crystal; space group; method; remark; result; measured
Na₆Cu₃Ti₂SnO₁₂; C2/m; r2SCAN+U; the magnetic order is undecided; "largest atomic moment 0.69 μB; magnetisation 0.13 T; lead of parallel spins over the best other order 0.0 meV per magnetic atom"; -
Zr4O7F; Imm2; r2SCAN meta-GGA; -; "largest atomic moment 0.19 μB; magnetisation 0.04 T; lead of parallel spins over the best other order -5 meV per magnetic atom"; -
YTiO₃; P1̄; r2SCAN+U; -; "largest atomic moment 0.68 μB; magnetisation 0.00 T; lead of parallel spins over the best other order -17 meV per magnetic atom"; "YTiO3 (Pnma): ordered moment = 0.77 μB (powder, for Ti, low temperature, neutron diffraction); YTiO3 (phase not stated): saturation moment per atom = 0.168 μB (4.2 K, b and c are easy axes, magnetization)"
Fe3Rh; Fm-3m; r2SCAN meta-GGA; -; "largest atomic moment 3.12 μB; magnetisation 2.22 T; size of the spin polarisation at Fermi level 36 %; lead of parallel spins over the best other order 230 meV per magnetic atom"; Fe0.75Rh0.25 (alloy): saturation moment per atom = 2.39 μB (0 K)
VPS₃; C2/m; r2SCAN+rVV10; -; "largest atomic moment 2.23 μB; magnetisation 0.00 T; lead of parallel spins over the best other order -281 meV per magnetic atom"; -
Mn₄Fe₃Co₈Al; Pm3̄m; r2SCAN meta-GGA; -; "largest atomic moment 3.05 μB; magnetisation 2.00 T; size of the spin polarisation at Fermi level 44 %; lead of parallel spins over the best other order 63 meV per magnetic atom"; -
CuPd₃O₄; Cmmm; r2SCAN+U; -; "largest atomic moment 0.59 μB; magnetisation 0.00 T; size of the spin polarisation at Fermi level 0.00 %; lead of parallel spins over the best other order -9 meV per magnetic atom"; -
TiV₂O₆; C2/m; r2SCAN+U; the magnetic order is undecided; "largest atomic moment 0.86 μB; magnetisation 0.22 T; lead of parallel spins over the best other order 1 meV per magnetic atom"; -
CaV₂O₄; P1̄; r2SCAN+U; -; "largest atomic moment 1.49 μB; magnetisation 0.00 T; lead of parallel spins over the best other order -29 meV per magnetic atom"; CaV2O4 (antiferromagnetic low-temperature phase, P21/c): ordered moment = 1.06 μB (for V, neutron powder diffraction)
FeGaAl2O6; R3; r2SCAN+U; -; "largest atomic moment 3.94 μB; magnetisation 0.00 T; lead of parallel spins over the best other order -1 meV per magnetic atom"; -
CrBO₃; R3̄c; r2SCAN+U; the magnetic order is undecided; "largest atomic moment 2.49 μB; magnetisation 0.81 T; lead of parallel spins over the best other order 0.0 meV per magnetic atom"; -
LiNiO₂; C2/m; HSE06 hybrid DFT; -; "largest atomic moment 0.85 μB; magnetisation 0.00 T; lead of parallel spins over the best other order -50 meV per magnetic atom"; -